DFT results

Crystal	Space group	System	Functional	Remark	Result	measured
Ca6S5Te	C2/m	-	evGW@r2SCAN	-	theoretical smallest direct gap 4.729 eV	-
powellite (CaMoO4)	-	+3% axial strain along [110] at fixed cross-section	DFT-PBEsol	without LO-TO splitting	top optical phonon 872 cm⁻¹	unstrained CaMoO4 (scheelite, I41/a): highest zone-centre phonon = 880 cm⁻¹ (powder, Raman)
PtSiTi	P-62m	-	PET-OMAD-S (machine-learned potential)	-	volume 15 Å³ per atom	-
AgO4VZn	I-4	-0.8% equibiaxial strain in (100)	r2SCAN+rVV10	-	theoretical band gap 2.4 eV	-
AlIr2VY	I-4m2	-	DFT-PBEsol	-	energy of formation -0.7 eV per atom	-
S4SnV	R3m	-	r2SCAN+rVV10	-	density of states within about 0.2 eV of the Fermi level 0.189 states/eV per atom; spin polarisation near the Fermi level 58.25 %; largest spin moment on one atom 1.160 μB	-
NbSc2Si2V	P-4m2	-	DFT (r2SCAN)	-	density of states within about 0.4 eV of the Fermi level 0.600 states/eV per atom; spin polarisation near the Fermi level 9.61 %; highest zone-centre vibration of the computed cell 364.8 cm⁻¹; energy of mixing from ScNbSi and ScVSi in the P4/nmm structure -3.667 meV/atom	-
H6Mg2Sr	P4/mmm	at 16 GPa	N12	without LO-TO splitting	top optical phonon 2405 cm⁻¹	-
ordered SnS0.5Se1.5	C2	-	DFT-PBEsol	-	energy of formation -0.3 eV per atom	-
Ge2LaMgPt	I-4m2	-	LDA+U	-	volume 19 Å³ per atom	-
IrRbSe2	R3m	-	DFT (r2SCAN)	-	mean electron mass 0.36 electron masses	-
CoCuTiW	Pmmm	-1% [001] uniaxial strain	hybrid DFT (HSE06)	-	theoretical band gap 0.0 eV	-
AcCuSeO6	P312	on the lattice of AcCuTeO6	r2SCANh	-	largest spin moment on one atom 0.957 μB	-
TaZn2	I4/mmm	-	hybrid DFT (HSE06)	without LO-TO splitting	top optical phonon 205 cm⁻¹	-
Mg4SnSe2Te3	R3m	+2% biaxial strain in the (0001) plane	DFT-PBEsol	-	lowest optical phonon at the zone centre (negative if imaginary) 45.29 cm⁻¹	-
CuPt2Sc	I4/mmm	-	PET-MAD-S 1.6 (machine-learned potential)	-	volume 15 Å³ per atom	-
ordered Sr0.25Ca0.75S	P4/mmm	-1.5% [110] uniaxial strain	DFT-PBEsol	-	volume 23 Å³ per atom	-
AuCu3Pd2	P4/mmm	-	DFT (r2SCAN)	-	energy of formation -0.1 eV per atom	-
Ga3Sc	Fm-3m	-	DFT (r2SCAN)	-	density 5.795 g/cm³; mean distance to the nearest neighbour 2.870 Å; lattice constant a 6.629 Å; mean distance from the Ga site to its 8 nearest neighbours 2.870 Å	-
AgB2LiSe4	I-4	cell parameters taken from LiAgB2S4	DFT-PBEsol	-	lowest optical phonon at the zone centre (negative if imaginary) 21.16 cm⁻¹	-
CuGaMg2Se4	I-42m	-	HLE17	-	hole mass (harmonic mean over directions) 0.936 m_e	-
ordered Ta0.75Nb0.25CoGe	P-43m	+1% axial strain along [110] at fixed cross-section	MACE-MPA-0+D3(BJ) (machine-learned potential)	without LO-TO splitting	top optical phonon 254 cm⁻¹	-
Ag8Al	I4/mmm	-	EAM (force field)	-	bulk modulus 100 GPa	-
ordered OsAl0.5In0.5O4	P-1	-	DFT-PBEsol	-	energy of formation -1.5 eV per atom	-